| compound | space group | case | functional | remark | result | experimental value |
|---|---|---|---|---|---|---|
| (100)-oriented tetragonal Ti<sub>4</sub>Fe surface | I4/m | 10.6 Å film | r2SCAN+rVV10 | - | surface energy γ 2.69 J/m^2 | - |
| Mg2Sn2GeO8 | C2/m | (100) surface, 5.0 Å film | HISS | - | calculated bandgap 5.56 eV | - |
| Zr5Al3 | I4/mcm | (101) surface, 4.8 Å film | DFT-r2SCAN | - | density of states within about 0.2 eV of the Fermi energy 1.019 states/eV per atom | - |
| monoclinic RaMn<sub>2</sub>O<sub>3</sub> | C2/m | - | r2SCAN0 | - | calculated width of the largest electronic gap close to E<sub>F</sub> 3.753 eV; calculated HOMO-LUMO gap 3.753 eV; largest local magnetic moment (spin contribution) 4.298 Bohr magnetons | - |
| CaMnNiP2 | I-4m2 | - | DFT-PBEsol | - | B<sub>0</sub> 99 GPa | - |
| CaPdGe | P21/c | (010) surface, 5.7 Å film | DFT (LDA) | - | density of states within about 0.2 eV of the Fermi energy 0.654 states/eV per atom | - |
| rhombohedral CaTi<sub>4</sub>O<sub>8</sub> | R-3m | N at the O position (site 2 of 2), 3.12% N | DFT-PBEsol | - | density of states within about 0.4 eV of the Fermi energy 0.495 states/eV per atom | - |
| (110)-oriented monoclinic LaCN<sub>2</sub>F surface | P2<sub>1</sub>/m | 9.4 Å film | DFT-r2SCAN | - | ionisation energy 5.45 eV | - |
| In5N2P3 | Cm | (010) surface, 7.8 Å film | DFT-PBEsol | - | electron affinity χ 4.39 eV | - |
| (110)-oriented tetragonal TaAl surface | I4<sub>1</sub>/amd | 11.1 Å film | DFT-HSE06 | - | work function φ 4.04 eV | - |
| wurtzite InP | P63mc | Ag substituting for In, 1 in 24 | r2SCAN+rVV10 | - | calculated width of the largest electronic gap close to E<sub>F</sub> 1.002 eV; calculated HOMO-LUMO gap 0.000 eV | InP (P63mc): band gap = 1.42 eV (nanostructure, 300 K, photoluminescence) |
| (100)-oriented alpha-V<sub>2</sub>O<sub>5</sub> surface | Pmmn | 5.3 Å film | DFT-PBEsol | - | electron affinity χ 5.81 eV | V2O5 (Pmmn): electron affinity = 6.46 eV |
| Y4CoPd | C2/c | - | MACE-MPA-0 (machine-learned potential) | - | volume per atom 25.4 Å³/atom | - |
| PtPb2 | I4/mcm | (100) surface, 7.0 Å film | r2SCAN+SOC | doubtful | density of states within about 0.2 eV of the Fermi energy 0.428 states/eV per atom | - |
| (100)-oriented monoclinic La<sub>4</sub>CoCl<sub>5</sub> surface | C2/m | 16.0 Å film | DFT-PBEsol | - | density of states within about 0.2 eV of the Fermi energy 0.447 states/eV per atom | - |
| (100)-oriented monoclinic Bi<sub>2</sub>Se<sub>3</sub> surface | P2<sub>1</sub>/m | 7.2 Å film | DFT-HSE06 | - | ionisation energy 6.04 eV | - |
| Cs2NiPo2 | Immm | (010) surface, 4.2 Å film | HSE12 | - | electron affinity χ 3.57 eV | - |
| tetragonal RaZnPF | P4/nmm | - | DFT-PBEsol | - | E<sub>f</sub> -1.83 eV/atom | - |
| BaRhPdSb2 | P4/nmm | (100) surface, 9.4 Å film | DFT-PBEsol | - | surface energy γ 0.83 J/m^2 | - |
| (110)-oriented cubic Ba<sub>2</sub>FeBiO<sub>6</sub> surface | Fm-3m | 11.7 Å film | r2SCAN+rVV10 | not the ground state | calculated bandgap 0.00 eV | - |
| VAu6Cu | Pmmm | Pt substituting for Cu, 1 in 4 | DFT-HSE06 | - | density of states within about 0.4 eV of the Fermi energy 0.331 states/eV per atom; net spin magnetisation per cell 0.000 Bohr magnetons; largest local magnetic moment (spin contribution) 2.628 Bohr magnetons | - |
| tetragonal Mg<sub>2</sub>ZrFeRh<sub>4</sub> | P4/mmm | Ca at the Mg position (site 2 of 2), 1 in 8 | MACE-MPA-0 (machine-learned potential) | - | energy of substitution 1.33 eV | - |
| Ca6PdAu5 | C2/m | Sr substituting for Ca (next to 6 Au and 2 Pd), 1 in 18 | BEEF-vdW | - | density of states within about 0.4 eV of the Fermi energy 0.580 states/eV per atom | - |
| Al4 Ga1 In1 Sb6 | Pm, monoclinic | neutral antisite Al on the In sublattice (Al$_{In}$), 48-atom supercell, elemental reference states | DFT-HSE06 | doubtful: it includes the strain energy of another functional's geometry | formation energy -0.20 eV | - |